According to PET-OMat-S (machine-learned potential), a substitutional K impurity at the Sr site (KSr) (13-fold site) in tetragonal BaSr$_3$Zn$_2$ (P4mm) (1 of 12 replaced) has a substitutional energy of 0.65 eV.
According to GGA-PBEsol, the (100) face of tetragonal Fe$_2$CoPt (I$\bar{4}$m2) (film thickness 7.2 Å) has an E$_{vac}$ − E$_F$ of 4.71 eV.
According to MACE-MPA-0 (machine-learned potential), monoclinic Zn$_{10}$STe$_9$ (Cm) has a ΔE$_f$ of -0.51 eV per atom.
Experiment gives undoped Mg2PN3 (Cmc21) an optical gap of 5.0 eV (at an unstated temperature, by diffuse reflectance spectroscopy). At the RS-DDH level, a substitutional Sb impurity at the Mg site (SbMg) in wurtzite-derived Mg$_2$PN$_3$ (1 of 16 replaced) shows a computed max. energy gap near E$_F$ of 2.182 eV, a computed HOMO-LUMO energy gap ΔE$_{HL}$ of 2.182 eV, a total magnetization of the cell of 1 μB and a maximum site-projected spin moment of 0.173 μB.
At the r2SCAN meta-GGA level, a neutral Cl vacancy defect (VCl) in cubic thallium manganese chloride (simulation box of 30 atoms) shows a mean outward relaxation of the nearest neighbours around the defect of -0.055 Å and a maximum atomic displacement in the host lattice of 0.089 Å.
According to vdW-DF-C09, a substitutional Cd impurity at the Mg site (CdMg) in orthorhombic Sr$_4$Mg$_3$ (Cmmm) (1 of 12 replaced) (remark: doubtful: it includes the strain energy of another functional's geometry) has a substitutional energy of -0.21 eV.
At the BEEF-vdW level, a neutral Au interstitial ($\mathrm{Au_{i}}$) in hexagonal HfAuAl (P6$_3$/mmc) (simulation box of 36 atoms) shows a DOS within ~0.4 eV of E$_F$ of 0.583 states/eV per atom.
According to HSE06 hybrid DFT, tetragonal Fe$_4$Pt$_3$Ni$_7$ (P4/mmm) (remark: doubtful: it relaxed to a cell whose proportions differ from the given one's by over 8%) has a DOS within ~0.4 eV of E$_F$ of 0.332 states/eV per atom, a spin polarization near the Fermi level of -30.51 % and a maximum site-projected spin moment of 3.460 μB.
At the SCAN+rVV10 level, the (100) face of monoclinic KLiZnTe$_2$ (C2/m) (film thickness 18.0 Å) shows a conduction band minimum below the vacuum level of 2.42 eV.
At the HSE06 hybrid DFT level, La2CdZnSb2O2 (P-4m2) shows a computed band-gap energy of 1.01 eV.
According to r2SCAN meta-GGA, a neutral Y vacancy defect (VY) (site 3 of 3) in monoclinic Y$_2$Se$_3$ (yttrium sesquiselenide) (C2/m) (simulation box of 30 atoms) has a total magnetization of the cell of 1 μB and a maximum site-projected spin moment of 0.496 μB.
According to HSE06 hybrid DFT, RuRhAl2 (Fm-3m) has a DOS within ~0.2 eV of E$_F$ of 0.206 states/eV per atom and an average band velocity magnitude at E$_F$ of 11.00 10⁵ m/s.